DFT results

TaNbO5 [P21/m], (010) surface, 5.8 Å film
functional: HSE06@PBE
calculated lowest direct band-gap energy E_dir: 4.514 eV

GeBi2Te4 [R-3m]
functional: DFT-HSE06
calculated lowest direct band-gap energy E_dir: 0.851 eV
lab value: band gap 0.18 eV

SnBiSbTe4 [R3m, no. 160]
functional: HSEsol
calculated lowest direct band-gap energy E_dir: 0.446 eV

zinc-blende aluminum monophosphide [F-43m, no. 216], (110) surface plane, 7.7 Å film
functional: r2SCAN0
calculated lowest direct band-gap energy E_dir: 3.382 eV
lab value: bulk AlP (F-43m): smallest direct gap 3.62 eV (experimental value from Madelung's handbook)

ordered Mg0.5Cd0.5Se [I-42d, no. 122], (110) surface plane, 10.6 Å film
functional: RPBE
calculated lowest direct band-gap energy E_dir: 2.120 eV

diamond cubic Si [Fd-3m], (001) surface, 10.9 Å film, hydrogen-capped
functional: DFT-r2SCAN
calculated lowest direct band-gap energy E_dir: 1.399 eV
lab value: bulk Si (Fd-3m): smallest direct gap 3.4 eV (298 K, at Γ)

LiCl [P63mc], (11-20) surface, 11.8 Å film
functional: PBE+D3(BJ)
calculated lowest direct band-gap energy E_dir: 5.864 eV
lab value: bulk LiCl (rock-salt, Fm-3m): band gap 9.5 eV (approximate)

HfTiN2Cl2 [P21/m], sheet, 2 layers
functional: DFT-HSE06
calculated lowest direct band-gap energy E_dir: 2.189 eV

chalcopyrite-type zinc tin diphosphide, (110) surface plane, 4.0 Å film
functional: DFT-PBE
calculated lowest direct band-gap energy E_dir: 1.488 eV
lab value: bulk ZnSnP2 (chalcopyrite, I-42d): band gap 1.45 eV

CuPt-ordered GaP0.5As0.5, (11-20) surface plane, 3.9 Å film
functional: GLLB-SC
calculated lowest direct band-gap energy E_dir: 2.946 eV
lab value: GaP0.5As0.5 (alloy, F-43m): smallest direct gap 2.04 eV (polycrystal, 1e+17 carriers per cm³, 300 K, electroreflectance)

1T-hafnium(IV) selenide, 2D sheet, 1 layer
functional: rVV10
calculated lowest direct band-gap energy E_dir: 1.421 eV
lab value: bulk HfSe2 (1T, P-3m1): smallest direct gap 2.02 eV (reflectivity)

Bi4Sb2Te9 [C2/m]
functional: PBE+D3(BJ)
remark: doubtful: the gap is so narrow that the bands may be crossed or inverted
calculated lowest direct band-gap energy E_dir: 0.113 eV

MgZn2Se3 [P3m1, no. 156], (11-20) surface plane, 4.1 Å film
functional: DFT-HSE06
calculated lowest direct band-gap energy E_dir: 3.511 eV

monoclinic indium(II) selenide, 2D sheet, 1 layer
functional: DFT (LDA)
calculated lowest direct band-gap energy E_dir: 2.019 eV
lab value: bulk InSe (rhombohedral, R3m): smallest direct gap 1.35 eV

rock-salt yttrium(III) nitride [Fm-3m, no. 225]
functional: HSE06@PBE
calculated lowest direct band-gap energy E_dir: 1.734 eV
lab value: smallest direct gap 1.45 eV (powder, optical absorption edge)

α-quartz SiO2 [P3121], (0001) surface, 7.3 Å film
functional: HSE06@PBE
calculated lowest direct band-gap energy E_dir: 5.557 eV
lab value: bulk SiO2 (P42/mnm): optical gap 8.75 eV (single crystal, 290 K, optical absorption threshold)

ordered GaTe0.5Se0.5 [P3m1, no. 156], 2D sheet, 3 layers
functional: DFT-r2SCAN
calculated lowest direct band-gap energy E_dir: 0.959 eV
lab value: GaTe0.5Se0.5 (alloy, monoclinic, C2/m): band gap 1.8 eV (nanostructure, photoluminescence)

Y2ScAlO6, (11-20) slab, about 8 Å thick, with Se for the outermost O
functional: optB88-vdW
calculated lowest direct band-gap energy E_dir: 2.381 eV

P-aurous bromide
functional: HSE06@PBE
calculated lowest direct band-gap energy E_dir: 2.454 eV

zinc-blende SiGe [F-43m]
functional: HSE06@PBE
calculated lowest direct band-gap energy E_dir: 2.501 eV

ordered PbS0.5Se0.5 [P4/mmm, no. 123]
functional: DFT-PBE
calculated lowest direct band-gap energy E_dir: 0.163 eV
lab value: PbS0.5Se0.5 (alloy, Fm-3m): band gap 0.33 eV (300 K)

α-disodium disulfide [P-62m, no. 189], (10-10) surface plane, 11.1 Å film
functional: DFT-PBE
calculated lowest direct band-gap energy E_dir: 1.065 eV

LiI (lithium iodide) [Fm-3m, no. 225], (110) surface plane, 6.4 Å film
functional: PBEsol+D3(BJ)
calculated lowest direct band-gap energy E_dir: 3.236 eV
lab value: bulk LiI (rock salt, Fm-3m): band gap 6.1 eV (mostly low-temperature values)

Li2NbBiO6 [R-3, no. 148]
functional: DFT-r2SCAN
calculated lowest direct band-gap energy E_dir: 1.771 eV

HfSnO4 [P21/m, no. 11], (010) surface plane, 6.9 Å film
functional: DFT-PBEsol
calculated lowest direct band-gap energy E_dir: 2.885 eV

Cd2ZnTe3 [P3m1, no. 156], (11-20) surface plane, 4.5 Å film
functional: PW91
calculated lowest direct band-gap energy E_dir: 2.338 eV

Sc2SnO5 [Cmcm, no. 63], (001) surface plane, 15.7 Å film
functional: DFT-PBEsol
calculated lowest direct band-gap energy E_dir: 3.571 eV

CdAs2O6 [P-31m]
functional: HSE06@PBE
calculated lowest direct band-gap energy E_dir: 4.125 eV

In4AlP4As [R3m, no. 160]
functional: MS2
calculated lowest direct band-gap energy E_dir: 0.964 eV

Sc2AlN3 [Cmc21, no. 36], (100) surface plane, 10.6 Å film
functional: DFT-PBE
calculated lowest direct band-gap energy E_dir: 1.112 eV

InAs, (110) film, about 9 Å thick, with Sb for the outermost As
functional: HSE06@PBE
calculated lowest direct band-gap energy E_dir: 1.149 eV

Cu2WS2Se2 [Cmm2, no. 35], 2D sheet, 2 layers
functional: DFT-HSE06
calculated lowest direct band-gap energy E_dir: 2.287 eV